In5P4As (I-4m2) was studied in GGA-PBE, where its volume equals 27.1 Å³/atom.
Within r²SCAN, Si2GeSn (P3m1) (-1.5% uniaxial strain along [1-100]) is found to have a volume of 23.9 Å³/atom.
Ti8CN3 (P2/m) (at 3 GPa) was studied in PET-OMat-S (machine-learned potential), where its volume equals 12.4 Å³/atom.
As measured, Au (Fm-3m) has a volume of 16.88 Å³/atom (293 K, diffraction). Within DFT-LDA, Au is found to have a volume of 16.5 Å³/atom.
Al₆Ru₃Ti (Amm2) (at p = 20 GPa) was studied in GGA-PBEsol, where its volume equals 12.7 Å³/atom.
Within GGA-PBEsol, HgCd₂Te₃ (P3m1) is found to have a volume of 34.4 Å³/atom.
Within GGA-PBEsol, MgCd3O4 (Pm) is found to have a volume of 15.1 Å³/atom.
LaScIn6 (P4/mmm) (+3.6% biaxial strain in the (001) plane) was studied in SevenNet-l3i5 (machine-learned potential), where its volume equals 25.9 Å³/atom.
Within SevenNet-0 (machine-learned potential), Ti₂LaNaO₆ (P4/mmm) is found to have a volume of 12.0 Å³/atom.
In experiments on P2Pb2O7 (P-1), the volume is 13.86 Å³/atom (diffraction). P₂Pb₂O₇ (Fd3̄m) was studied in GGA-PBE, where its volume equals 11.6 Å³/atom.
Experiment gives unstrained SbSBr (Pnma) a volume of 26.01 Å³/atom (diffraction). Within DFT-LDA, SbSBr (Pnma) (under biaxial strain of -1.2% in the (100) plane) is found to have a volume of 24.4 Å³/atom.
Pt₃CoGe₄ (Pm) (under biaxial strain of -0.8% in the (010) plane) was studied in MACE-MPA-0 (machine-learned potential), where its volume equals 15.8 Å³/atom.
TaScLi (P6₃/mmc) was studied in PET-OMat-S (machine-learned potential), where its volume equals 18.5 Å³/atom.
Within GGA-PBEsol, Al₄Ti₃ (C2/m) is found to have a volume of 15.9 Å³/atom.
Within GGA-PBEsol, Al₂Mg₃N₄ (C2/c) (uniaxial [100] strain of -1.2%) is found to have a volume of 10.7 Å³/atom.
Mo₃TaN₄ (P3̄m1) was studied in MACE-MPA-0 (machine-learned potential), where its volume equals 10.2 Å³/atom.
ordered Hf₀.₂₅Zr₀.₇₅O₂ (Amm2) was studied in rev-vdW-DF2, where its volume equals 11.2 Å³/atom.
PbSnAg₂I₆ (P4/m) was studied in GGA-PBEsol, where its volume equals 40.5 Å³/atom.
Mo₃Nb₂ (C2/m) (uniaxial [100] strain of +2%) was studied in GGA-PBEsol, where its volume equals 16.2 Å³/atom.
Zr4SeTe7 (P3m1) was studied in rVV10, where its volume equals 31.1 Å³/atom.
Within GGA-PBE, Ti₅ZrN₆ (C2/m) (under biaxial strain of -1% in the (001) plane) is found to have a volume of 9.9 Å³/atom.
Within DFT-LDA, BiSb₃Se₆ (R3m) is found to have a volume of 26.0 Å³/atom.
ordered Cd₀.₅Zn₀.₅Te (R3m) was studied in vdW-DF-C09, where its volume equals 32.0 Å³/atom.
ZrGe₃O₈ (P2/c) (P2/c-ordered, unlike-pair fraction 25%) was studied in GGA-PBE, where its volume equals 12.0 Å³/atom.